Computed values

| formula | space group | case | expt. | theory | remark | result |
|---|---|---|---|---|---|---|
| O4 Pb3 | P42/mbc | H in an interstitial position | - | derived from the study of a defect (r²SCAN, against HSE06's band edges), and from the study of self-trapping (r²SCAN, with the carrier's self-interaction removed) | - | hole-to-proton replacement energy -1.11 eV |
| Ge1 Y2 Zn3 | Pmc21 | (011) facet | - | r2SCAN | on the Ge side of (011), next to Y and Zn | r2SCAN activation energy for dissociation of adsorbed N2 0.07 eV |
| Hf3ZrN | Cm | dilute Ca solute | - | r2SCAN | - | dissolution energy of calcium 1.64 eV; solution energy of Ca referenced to its chemical potential at saturation 1.64 eV; volume change per Ca solute atom 6.0 Å^3 |
| In15 Mn1 S8 Se16 | P1 | - | - | r²SCAN+rVV10 | - | density 4.23 g/cm3; E_compound − E_competing phases 113 meV atom⁻¹; cohesive energy per atom 3.38 eV/atom |
| Be1 Br5 Y4 | C2/m | - | - | r²SCAN+rVV10 | - | atomic volume 27.8 Å³ per atom |
| MgCl2·H2O | Pnma | - | - | r²SCAN+rVV10 | - | magnetization M 0.00 Bohr magnetons per atom |
| C5 Ti6 | C2/m | - | - | r²SCAN+rVV10 | - | bulk modulus B0 219 GPa |
| Al3 Fe8 | C2/m | - | - | r2SCAN | - | density 6.49 g/cm3; E_compound − E_competing phases 33 meV atom⁻¹; cohesive energy per atom 4.54 eV/atom; electronic DOS g(EF) 0.49 per eV per atom |
| Th2Al3Si | P6/mmm | (20-21) surface | - | r2SCAN | - | vacuum work function 3.97 eV |
| Au1 Y1 | Cmcm | - | Au1 Y1 (Pm-3m): volume 22.54 Å³/atom (diffraction) | r²SCAN+rVV10 | - | atomic volume 23.4 Å³ per atom |
| Ge1 Ir31 | Pm-3m | no spin | - | r2SCAN | - | atomic volume 14.2 Å³ per atom |
| Ga1 Nb3 Si1 | Cmmm | - | - | r2SCAN | - | E_form -0.61 eV/atom |
| TbAuCd | P-62m | - | - | r2SCAN | 4f moments left out | magnetization M 0.00 Bohr magnetons per atom |
| SrCa15Cu16O32 | I4/mmm | - | - | r²SCAN+U | - | largest atomic magnetic moment 0.55 Bohr magnetons; volume magnetization μ0M 0.00 T |
| C2 Y3 | Fddd | - | - | PBEsol | - | largest atomic magnetic moment 0.06 Bohr magnetons; volume magnetization μ0M 0.11 T; absolute DOS spin polarization at EF 68 % |
| Dy2 Rh3 Si1 | R-3m | (01-12) facet | - | r2SCAN | - | vacuum work function 3.68 eV |
| Ag7 Al8 Li1 O16 | P-6m2 | - | - | HSE06 | - | E_form -2.09 eV/atom |
| Sb3 Te2 | R-3m | - | - | r2SCAN | - | density 6.43 g/cm3; E_compound − E_competing phases 43 meV atom⁻¹; cohesive energy per atom 2.48 eV/atom; electronic DOS g(EF) 0.50 per eV per atom |
| Mn3Al5 | P4/mmm | (001) surface | - | r2SCAN | - | surface energy γ 1.34 J/m2 |
| Bi8 In4 Nb3 O28 Tc1 | P1 | - | - | r2SCAN | - | shear elastic modulus 43 GPa; Young's modulus 112 GPa |
| 2H-TaS2 | - | - | - | r²SCAN+rVV10 | - | energy of exfoliation 22.6 meV/Å^2; exfoliation energy excluding the vdW contribution 4.54 meV/Å^2 |
| In2 Mg1 N2 | R-3m | Ni in an interstitial position | - | the study of a defect (r²SCAN, against HSE06's band edges) | - | ΔEf of the defect at midgap under optimal growth conditions for its formation 2.16 eV; energy to form the interstitial from its elemental reservoir at a mid-gap Fermi level 1.55 eV |
| ordered Hf1.5Ti0.5N | Pm | (101) facet | - | RPBE | - | RPBE E_ads(N2, molecular) -1.89 eV |
| Sb4 Sr3 Zn2 | C2/m | - | - | r2SCAN | - | shear elastic modulus 23 GPa; Young's modulus 59 GPa |
| Gd1 In1 Zn1 | P63/mmc | (0001) facet | - | r2SCAN | - | surface energy γ 1.07 J/m2 |
| Pb3 S4 Sr1 | R-3m | neutral vacant S site | - | r²SCAN+rVV10 | - | net moment change per monovacancy (ΔM_vac) 0.00 Bohr magnetons |
| Mg1 Ni1 O6 Si2 | C2/c | - | - | r2SCAN | the magnetic order is undecided | magnetization M 0.20 Bohr magnetons per atom |
| NiPdSi2 | P21/m | - | - | r2SCAN | - | bulk modulus B0 173 GPa |
| C2 K2 O4 | P21/c | - | C2 K2 O4 (Pbam): volume 14.35 Å³/atom (diffraction) | r²SCAN+rVV10 | - | atomic volume 13.8 Å³ per atom |
| KMgSb | P4/nmm | - | - | derived from HSE06, and from the study of doping limits (r²SCAN, against HSE06's band edges) | - | energy difference between the n-type and p-type doping limits 2.60 eV |
| Fe2 Mn13 | P-1 | (001) facet | - | r2SCAN | - | surface energy γ 1.58 J/m2 |
| B1 Ge3 Ta5 | P63/mcm | - | - | r2SCAN | - | magnetization M 0.00 Bohr magnetons per atom |